Simulation summary

CrB-type SiY, +1.6% uniaxial strain along [100], other dimensions held by PET-OMat-S (machine-learned potential) (remark: without LO-TO splitting) → highest optical phonon frequency at Γ 330 cm⁻¹
Ni2AuGa (P4/mmm) by OFR2 (remark: doubtful: the average over energy may be far from the value at the Fermi level itself, and can even change the other way) → mean density of states in a window of roughly ±0.2 eV centred on E_F 0.514 states/eV per atom, ⟨v_F⟩ 2.006 10⁵ m/s
NiSn2YZn (I-4m2) by SevenNet-0 (machine-learned potential) → formation energy from the elements -0.36 eV atom⁻¹
Cu2Mg3Rh (P4/mmm) by optB88-vdW → volume 15.4 Å³/atom
BeAg2I3Br (Cm) by PET-OMAD-S (machine-learned potential) → formation energy from the elements -0.54 eV atom⁻¹
BrCl2Ga (C2/m) by r²SCAN+D3(BJ) → calculated smallest valence-to-conduction band gap at the same k-point 4.253 eV
Hf2SSe5Sn (Cm), +1% uniaxial strain along [010] by rVV10 → calculated band gap 0.00 eV
Zr3WSSe7 (Pm) by r²SCAN+rVV10 → formation energy from the elements -1.17 eV atom⁻¹
SeTe3Zn4 (R-3m), on the lattice of Sn4SeTe3 by OFR2 → mean density of states in a window of roughly ±0.2 eV centred on E_F 0.569 states/eV per atom
CHf2Ti2 (P-3m1), on the lattice of Hf2Ti2O by HSEsol (remark: without LO-TO splitting) → highest optical phonon frequency at Γ 632 cm⁻¹
Sc2BiGaO (P4/mmm) by DFT-HSE06 → mean density of states in a window of roughly ±0.4 eV centred on E_F 0.497 states/eV per atom, frequency of the highest optical mode at Γ in the computed cell 458.9 cm⁻¹
B4CO4 (I-4), at 10 GPa by LC-ωPBE → calculated smallest valence-to-conduction band gap at the same k-point 13.02 eV
Sr2CuO3 (Immm), +2% biaxial strain in the (010) plane, other dimensions held by DFT-r2SCAN → mean nearest-neighbor separation 2.169 Å, shortest Cu nearest-neighbour distance 1.965 Å, largest Cu–ligand distance in the first coordination shell 1.967 Å
calcite-type GaBO3 (R-3c), +1.6% uniaxial strain along [0001] by PET-MAD-S 1.6 (machine-learned potential) → strain energy 1.714 meV per atom, longitudinal stress in uniaxial tension (+) or compression (−) 3.956 GPa
Ge4TiV (F222) by DFT-HSE06 → volume 14.9 Å³/atom
KTaSe2 (P-6m2) by DFT-r2SCAN → softest optical mode frequency at q = 0 (negative if unstable) 103.9 cm⁻¹, κ_l,avg (300 K) 6.601 W/mK, phonon thermal conductivity perpendicular to the c-axis at 300 K 7.953 W/mK, c-axis component of the lattice thermal conductivity tensor at 300 K 3.897 W/mK, lattice thermal conductivity (κ_xx + κ_yy + κ_zz)/3 at 300 K with one isotope per element 6.726 W/mK
Co3NiRh2 (C2/m), +2% uniaxial strain along [001] by SevenNet-l3i5 (machine-learned potential) → volume 12.2 Å³/atom
HfSe2Te2Zr (Cm), +1.5% biaxial strain in the (100) plane by rVV10 → mean density of states in a window of roughly ±0.2 eV centred on E_F 0.159 states/eV per atom, strain energy 3.507 meV per atom, mean in-plane stress σ_∥ (positive = tensile) 1.326 GPa
GeScSe3 (Cmc2_1) by rVV10 → formation energy from the elements -0.90 eV atom⁻¹
CrS (P63/mmc) by DFT-r2SCAN (remark: not the ground state; doubtful) → ⟨v_F⟩ 2.846 10⁵ m/s
AlBN2 (P-4m2) by DFT-HSE06 → calculated band gap 3.86 eV
MoTiZr (P3m1) by DFT-PBEsol → C13 108.0 GPa, C33 189.7 GPa, C44 55.55 GPa, direction-averaged Drude plasma frequency 4.105 eV, ħω_p,ab 2.950 eV, bare c-axis plasma frequency ω_p,c 5.757 eV
BaO3Zr (R-3) by rev-vdW-DF2 → volume 16.4 Å³/atom [lab value: BaO3Zr (Pm-3m): volume 14.73 Å³/atom (diffraction)]
CrMoV2 (Fm-3m), +1.5% uniaxial strain along [110] by DFT-HSE06 → volume 13.0 Å³/atom